First-principles data

When 4H-silicon carbide is calculated with M05, the calculated VBM–CBM gap is 3.98 eV. As measured, it has a band gap of 3.2 eV (4H, scanning tunnelling spectroscopy).
When orthorhombic LuAl2N3 [Imm2] is calculated with r²SCAN+rVV10, the calculated VBM–CBM gap is 2.61 eV.
When monoclinic InSeS [P21/c] is calculated with DFT-r2SCAN, the calculated VBM–CBM gap is 1.66 eV.
When chalcopyrite AIS (shear strain of +4.5% between the [100] and [001] directions) is calculated with optB88-vdW, the calculated VBM–CBM gap is 0.21 eV. Experiment gives unstrained AgInS2 (chalcopyrite, I-42d) a band gap of 1.9 eV (direct, at unspecified low temperature, electroreflectance).
We ran DFT-HSE06 on monoclinic Ge5C [P21] (uniaxial [010] strain of +1.5%) and found that its calculated VBM–CBM gap is 0.00 eV.
When trigonal Se (selenium) [P3221] is calculated with r²SCANh, the calculated VBM–CBM gap is 1.93 eV. In the lab, Se (trigonal) shows a band gap of 1.85 eV (at low temperature).
When rutile germania [P42/mnm] is calculated with SCAN+rVV10, the calculated VBM–CBM gap is 2.31 eV. Measurements on GeO2 (P42/mnm) find a band gap of 4.68 eV (rutile).
When monoclinic In3AlBi4 [Pm] (at the lattice parameters of In3AlSb4) is calculated with DFT (LDA), the calculated VBM–CBM gap is 0.00 eV.
We ran HSE06+D3(BJ) on 3R-TaS2 [R3m] (+2% biaxial strain in the (0001) plane, other dimensions held) and found that its calculated VBM–CBM gap is 0.00 eV.
When scheelite strontium tungstate (uniaxial [110] strain of +1.6%, laterally clamped) is calculated with SCAN0, the calculated VBM–CBM gap is 7.09 eV.
When BiSeCl [Cmc21] is calculated with HSE06+D3(BJ), the calculated VBM–CBM gap is 1.95 eV.
We ran DFT (LDA) on rhombohedral Pb4CdS5 [R-3m] and found that its calculated VBM–CBM gap is 0.45 eV.
We ran DFT-HSE06 on trigonal Mg2CdZn3S6 [P3m1] and found that its calculated VBM–CBM gap is 1.72 eV.
When orthorhombic WRuAl2 [Amm2] is calculated with DFT-HSE06, the calculated VBM–CBM gap is 0.00 eV.
When tetragonal BeAg2GeS4 [I-4] (shear strain of +1.12% between the [110] and [001] directions) is calculated with DFT-HSE06, the calculated VBM–CBM gap is 2.70 eV.
When tetragonal HfCu6Ga [P4/mmm] is calculated with HSE03, the calculated VBM–CBM gap is 0.00 eV.